DFT results

PBEsol predicts that monoclinic BaAl2O4 (space group C2) has a volume of 14.8 Å³ per atom. In the lab, BaAl2O4 (P6322) shows a volume of 14.88 Å³/atom (diffraction).
HSE06 predicts that tetragonal TaRh2Ga (space group I4/mmm) has a bulk modulus of 249 GPa.
PBEsol gives tetragonal Pd7In (space group I4/mmm) (uniaxially strained by +3% along [100]) (remark: without LO-TO splitting) a highest zone-center phonon frequency of 219 cm⁻¹.
r²SCAN predicts that tetragonal CoPt8 (space group I4/mmm) (at 10 gigapascals) has a lattice constant a of 8.209 Å, a lattice constant c of 3.853 Å, a density of 20.72 g/cm³, a mean distance to the nearest neighbour of 2.686 Å, a shortest distance from Co to its first shell of neighbours of 2.697 Å and a longest distance from Co to its first shell of neighbours of 2.700 Å.
r²SCAN predicts that rhombohedral MgIn2SnO6 (space group R3) (uniaxially strained by +0.5% along [1-100]) has a volume of 12.0 Å³ per atom.
r²SCAN gives monoclinic TaW2Ti (space group Pm) a mean distance from the Ti site to its 8 nearest neighbours of 2.783 Å.
LDA gives cubic perovskite CsHgF3 a volume of 18.2 Å³ per atom. Measurements on CsHgF3 (Pm-3m) find a volume of 19.09 Å³/atom (diffraction).
PET-OMat-S (machine-learned potential) gives chalcopyrite CuGaS2 (space group I-42d) (uniaxially strained by -2% along [110]) (remark: without LO-TO splitting) a highest zone-center phonon frequency of 347 cm⁻¹. Experimentally, unstrained CuGaS2 (chalcopyrite, I-42d) has a highest zone-centre phonon of 372 cm⁻¹ (Raman spectroscopy).
PBEsol+DMFT gives MgRh2In (space group Fm-3m) (on the lattice of MgNi2In) a largest lasting moment of a d shell in the paramagnet of 0.039 μB, a largest instantaneous moment of a d shell of 1.065 μB and a mass enhancement of the quasiparticles of 1.113.
PET-OMat-S (machine-learned potential) predicts that rhombohedral InGeSb2 (space group R-3m) has a formation energy of 0.10 eV per atom.
PBEsol gives tetragonal CaZn3Ga (space group I4mm) a formation energy of -0.30 eV per atom.
PBEsol predicts that cubic MgYPt2 (space group Fm-3m) has a volume of 18.3 Å³ per atom.
optB88-vdW predicts that cubic perovskite CaSnO3 (space group Pm-3m) (remark: doubtful: the result may have an error that comes from the set-up or the analysis; without LO-TO splitting) has a highest zone-center phonon frequency of 698 cm⁻¹.
MACE-MPA-0 (machine-learned potential) predicts that rhombohedral CdInAsS (space group R3m) has a bulk modulus of 53 GPa.
r²SCAN gives ZnSnP2 (space group P-4m2) (-0.8% biaxial strain in the (001) plane) a mean lattice thermal conductivity at 300 K of 48.86 W/(m K), a lattice thermal conductivity across the c axis at 300 K of 50.13 W/(m K), a lattice thermal conductivity along the c axis at 300 K of 46.31 W/(m K) and a mean lattice thermal conductivity at 300 K with a single isotope of each element of 58.51 W/(m K). When unstrained ZnSnP2 (I-42d) is measured, the thermal conductivity is 4.2 W/(m K) (polycrystal, 300 K, flash thermal diffusivity).
r²SCAN predicts that tetragonal CsKNa2Te2 (space group P4mm) ((110) biaxial strain, ε = -1.2%) has a lowest optical phonon at the zone centre (negative if imaginary) of 50.60 cm⁻¹.
HSE06 predicts that Sr6Ir3Zn2Cd (space group Cm) has a volume of 34.2 Å³ per atom.
WC predicts that NbRu2RhAl2 (space group P4mm) has a volume of 14.2 Å³ per atom.
PBEsol gives trigonal Li2Ta2SeS3 (space group P3m1) (uniaxially strained by -1.5% along [1-100]) a lowest optical phonon at the zone centre (negative if imaginary) of 44.93 cm⁻¹, a mean electronic relative permittivity of 11.78 and a long-wavelength refractive index (mean over directions) of 3.432.
HSE06 gives tetragonal Na2AlGaS4 (space group I-4) a mean electron effective mass of 0.30 electron masses.
r²SCAN gives monoclinic Mg2Ge4S3Se3 (space group Cm) a hole mass (harmonic mean over directions) of 0.314 m_e.
WC predicts that hexagonal Ca3NSb (space group P63/mmc) (remark: doubtful: it includes the strain energy of another functional's geometry) has a formation energy of -1.13 eV per atom.
HSE06 predicts that monoclinic Ba2SrSnSe3S (space group Pm) has a volume of 32.1 Å³ per atom.
optB86b-vdW gives orthorhombic Hg3MoN4 (space group Pmn21) a mean electron effective mass of 1.28 electron masses.